{"formula": "NiCo2S4", "sg": "Fd-3m", "case": "-1.2% biaxial strain in the (110) plane", "xc": "GGA-PBE", "mean density of states in a window of roughly ±0.4 eV centred on EF [states/eV per atom]": 0.516}
{"formula": "ordered Zr0.5Hf0.5O2", "sg": "I-4m2", "case": "+1.5% biaxial strain in the (001) plane", "xc": "r²SCAN", "calculated minimum direct band gap [eV]": 4.737}
{"formula": "Ge2Si9C", "sg": "P3m1", "xc": "GGA-PBEsol", "E_form [eV/atom]": 0.19}
{"formula": "Ti4AlSiC2", "sg": "Pm", "case": "at 5 GPa", "xc": "GGA-PBE", "mean density of states in a window of roughly ±0.2 eV centred on EF [states/eV per atom]": 0.419}
{"formula": "Co2Au3In3", "sg": "P3m1", "xc": "rVV10", "net magnetic moment μ [μB/atom]": 0.37}
{"formula": "ordered Ba0.5Ca0.5SnO3", "sg": "P4/mmm", "xc": "GGA-PBEsol", "calculated minimum direct band gap [eV]": 1.971}
{"formula": "BaAgBi", "sg": "P63/mmc", "xc": "MACE-MPA-0 (machine-learned potential)", "average volume per atom [Å^3/atom]": 33.6, "expt.": "volume = 32.17 Å³/atom (293 K, diffraction)"}
{"formula": "MgAl4GeN6", "sg": "Cm", "xc": "GGA-PBEsol", "average volume per atom [Å^3/atom]": 10.9}
{"formula": "MnFeNi6", "sg": "Cmmm", "case": "+3% biaxial strain in the (001) plane", "xc": "MEAM (force field)", "average volume per atom [Å^3/atom]": 11.6}
{"formula": "RuCuHg2", "sg": "P4/mmm", "case": "on the lattice of CoCuHg2", "xc": "GGA-PBE", "mean density of states in a window of roughly ±0.2 eV centred on EF [states/eV per atom]": 0.736, "avg. Fermi velocity vF [10⁵ m/s]": 3.910, "DOS spin polarization near EF [%]": -41.75, "maximum site-projected spin moment [μ_B]": 0.734}
{"formula": "KNaH2Te2", "sg": "Pm", "xc": "GGA-PBE", "reciprocal of the direction-averaged inverse hole effective mass [m_0]": 0.644}
{"formula": "γ2′-AuCd", "xc": "PW91", "mean density of states in a window of roughly ±0.2 eV centred on EF [states/eV per atom]": 0.291, "avg. Fermi velocity vF [10⁵ m/s]": 12.12}
{"formula": "orthorhombic Ag3Sn", "case": "+2.25% uniaxial strain along [100], other dimensions held", "xc": "GGA-PBE", "⟨dNN⟩ [Å]": 2.980, "shortest Ag nearest-neighbour distance [Å]": 2.972, "longest Ag–X distance (X = first-shell neighbor) [Å]": 3.076}
{"formula": "Pr2Fe12P7", "sg": "P-6", "xc": "GGA-PBE", "average volume per atom [Å^3/atom]": 12.5}
{"formula": "B8 aluminum monophosphide", "case": "at 2 GPa, started as NiAs type", "xc": "PET-OMat-S (machine-learned potential)", "remark": "doubtful: it includes the strain energy of another functional's geometry", "enthalpy difference with respect to the P63/mmc structure [meV atom⁻¹]": -377.0}
{"formula": "Na2HCl", "sg": "R-3m", "xc": "SevenNet-l3i5 (machine-learned potential)", "remark": "without LO-TO splitting", "highest phonon wavenumber at q = 0 (without LO–TO splitting) [1/cm]": 596}
{"formula": "normal spinel magnesium indate", "xc": "rVV10", "E_form [eV/atom]": -2.03}
{"formula": "ordered RuCl1.5Br1.5", "sg": "Amm2", "case": "+3% uniaxial strain along [100]", "xc": "vdW-DF-C09", "average volume per atom [Å^3/atom]": 22.8}
{"formula": "ZnCdHgSe3", "sg": "P3m1", "xc": "PET-OMat-S (machine-learned potential)", "average volume per atom [Å^3/atom]": 28.0}
{"formula": "ordered ReS0.5SeTe0.5", "sg": "P3m1", "xc": "rVV10", "mean density of states in a window of roughly ±0.2 eV centred on EF [states/eV per atom]": 0.796, "DOS spin polarization near EF [%]": 16.65, "maximum site-projected spin moment [μ_B]": 0.365}
{"formula": "Ta2O5 (ditantalum pentoxide)", "sg": "Pmmn", "case": "+2.25% biaxial strain in the (001) plane", "xc": "HSE", "calculated bandgap [eV]": 3.59, "expt.": "Ta2O5 (phase not stated): band gap = 4.0 eV (n-type)"}
{"formula": "R-diniobium pentoxide", "xc": "GGA-PBE", "reciprocal of the direction-averaged inverse hole effective mass [m_0]": 1.948}
{"formula": "Rb4CdAsP", "sg": "R3m", "case": "on the lattice of K4CdAsP", "xc": "GGA-PBEsol", "remark": "without LO-TO splitting", "highest phonon wavenumber at q = 0 (without LO–TO splitting) [1/cm]": 349}
{"formula": "ZrSc3N4", "sg": "Pm-3m", "xc": "GGA-PBEsol", "remark": "without LO-TO splitting", "highest phonon wavenumber at q = 0 (without LO–TO splitting) [1/cm]": 531}